Simulation summary

With DFT-LDA, we obtain for strontium carbide-II (-2% uniaxial strain parallel to [001]) a cell volume per atom of 18.0 Å³/atom. In the lab, unstrained SrC2 (C2/c) shows a volume of 19.25 Å³/atom (diffraction).